How well do first-principles methods describe hexagonal FeSe?

Density: calculated: DFT-r2SCAN 6.33 g/cm³; r²SCAN+rVV10 6.38 g/cm³; DFT-PBE 6.995 g/cm³ | measured: 6.7 g/cm³ (hexagonal, 298 K)
Lattice constant c: calculated: DFT-PBE 5.025 Å | measured: 5.96 Å (NiAs type); 5.97 Å (beta, NiAs (B8) type, Se-excess solid solution range, X-ray diffraction)
Volume: calculated: r²SCAN+rVV10 17.42 Å³/atom; MACE-MPA-0 (machine-learned potential) 16.03 Å³/atom; PET-OMat-S (machine-learned potential) 16.7 Å³/atom; DFT-PBE 16 Å³/atom; DFT-r2SCAN 17.68 Å³/atom; CHGNet 0.3.0 (machine-learned potential) 15.99 Å³/atom; PBE+D2 15.28 Å³/atom; DFT-PBEsol 14.76 Å³/atom; SevenNet-0 (machine-learned potential) 15.81 Å³/atom | measured: 17.02 Å³/atom (diffraction); 17.06 Å³/atom (diffraction)